DFT results

formula	space group	system	experimental value	functional	remark	result
Bi3SbS3Te3	-	neutral S vacancy (VS) (next to 5 Bi and 1 Sb) in a sheet, 20-atom cell, from the pure elements	-	r²SCAN	doubtful: it includes the strain energy of another functional's geometry	formation energy E_f 1.89 eV
ordered Ta0.5Nb0.5Al3	P4/mmm	neutral Al vacancy (VAl) (next to 8 Al, 2 Nb and 2 Ta), 32-atom cell	-	PBE	-	avg. 1NN radial relaxation around the defect (+ outward, − inward) -0.055 Å; maximum change in position of a host atom 0.122 Å
InGa2AsP2	P4mm	-	-	PBE	-	crystallographic density Dx 5.390 g/cc; mean NN distance 2.525 Å; lattice parameter along the a axis 3.806 Å; c-axis lattice parameter 8.320 Å; In–neighbour distance averaged over the 6 closest atoms 2.782 Å; Ga–neighbour distance averaged over the 6 closest atoms 2.766 Å
rock-salt strontium monosulfide	Fm-3m	-	volume 27.27 Å³/atom (diffraction)	PBE	-	cell volume per atom 27.9 Å3/atom